Calculated properties

* ordered In0.5Ga0.5Y2P3 in Cm: HSE theoretical bandgap 0.4 eV
* RbI2 in I4/mmm: WC wavenumber of the lowest-lying optical phonon at the Brillouin zone centre (negative if imaginary) 12.01 cm-1
* CoMg5 in P4/mmm: HSE (remark: without LO-TO splitting) highest phonon wavenumber at q = 0 (without LO–TO splitting) 337 cm-1
* In2ScYN4 in P-42m: r²SCAN a 5.069 Å, c 4.958 Å, density 5.468 g cm⁻³, mean distance to the closest neighbouring atom 2.144 Å
* GaIn2AsPSb in Cm, +1.12% shear deformation between [100] and [010]: r²SCAN E(ε) − E(0) 0.274 meV/atom, shear stress τ 0.283 GPa
* Pd2Si (palladium silicide) in P-62m: BEEF-vdW ΔHf -0.6 eV atom⁻¹; vs expt.: formation enthalpy -240 kJ/mol (298 K)
* TlGeP in P3m1: GGA-PBEsol bulk modulus 56 GPa
* ZnCuAg4 in C2/m: PET-MAD-S 1.6 (machine-learned potential) wavenumber of the lowest-lying optical phonon at the Brillouin zone centre (negative if imaginary) 50.45 cm-1
* Pt2HfSr in P4/mmm: DFT-LDA V/N 20 Å³ per atom
* Mn2SrP2 in Fmmm: GGA-PBEsol net magnetic moment μ 0.5 μ_B/atom
* hexagonal-diamond germanium in P63/mmc: HSE theoretical smallest valence-to-conduction band gap at the same k-point 0.320 eV
* Nb2TiSi2C5 in P3m1: GGA-PBEsol electronic density of states near the Fermi level (within about 0.2 eV) 0.373 states/eV per atom
* AgPtMn in I4mm: MACE-MPA-0 (machine-learned potential) (remark: without LO-TO splitting) highest phonon wavenumber at q = 0 (without LO–TO splitting) 189 cm-1
* Ti3CuB4 in Pmmm: r2SCAN-L electronic density of states near the Fermi level (within about 0.2 eV) 0.367 states/eV per atom
* 8H-SiC in P63mc: r2SCAN0 theoretical bandgap 3.6 eV; vs expt.: band gap 2.86 eV (8H, indirect, exciton gap)
* Al10TiW in P312: PET-OMat-S (machine-learned potential) ΔHf -0.2 eV atom⁻¹
* ordered CuGa0.5Al0.5O2 in Pmma: GGA-PBEsol (remark: doubtful) direction-averaged hole mass mh (harmonic mean) 2.184 mₑ
* CsPbCO3F in P-6m2, +0.5% biaxial strain in the (0001) plane: HSE V/N 18 Å³ per atom; vs expt.: unstrained CsPbCO3F (P-6m2): volume 18.35 Å³/atom (293 K, diffraction)
* Zn2SrBa2 in P-3m1: r²SCAN ΔHf -0.1 eV atom⁻¹
* InZr3B4 in Pmmm: GGA-PBEsol ΔHf -0.8 eV atom⁻¹
* Ir7Ag in P4/mmm, -1.5% equibiaxial strain in (110), other strain components zero: PET-OMat-S (machine-learned potential) E(ε) − E(0) 13.10 meV/atom, mean in-plane stress σ∥ (positive = tensile) -9.852 GPa
* SrTiNiAs2 in I-4m2: r²SCAN theoretical bandgap 0.0 eV
* AgK2Cs3Sb2 in R-3m: DFT-LDA ΔHf -0.5 eV atom⁻¹
* Bi2Mn2Sr in P-3m1: GGA-PBEsol (remark: not the ground state; without LO-TO splitting) highest phonon wavenumber at q = 0 (without LO–TO splitting) 179 cm-1
* ordered Ge0.75Sn0.25O2 in Cmmm: HSE theoretical bandgap 3.3 eV
* half-Heusler titanium cobalt antimonide in F-43m, +2.4% equibiaxial strain in (001), other strain components zero: GGA-PBEsol mean distance to the closest neighbouring atom 2.559 Å, min. Ti–1NN distance 2.559 Å, maximum distance from Ti to its first-shell neighbors 2.559 Å
* CdBeSe2 in Pna21: MACE-MPA-0 (machine-learned potential) ΔHf -0.7 eV atom⁻¹
* Ir2RhCu in Pmm2, on the lattice of Ir2RhPt: r²SCAN mean distance to the closest neighbouring atom 2.703 Å, average Cu-site bond length (12 nearest neighbors) 2.726 Å
* AuSbSe2 in R-3m: HSE V/N 31 Å³ per atom
* PbCs2Cl2At2 in I4/mmm, uniaxial strain ε = -1% along [110]: DFT-LDA theoretical smallest valence-to-conduction band gap at the same k-point 1.822 eV
* YSc5N6 in Pmmm: TPSSh theoretical smallest valence-to-conduction band gap at the same k-point 0.609 eV
* WLuN3 in Pm: DD-PBE0 theoretical smallest valence-to-conduction band gap at the same k-point 1.438 eV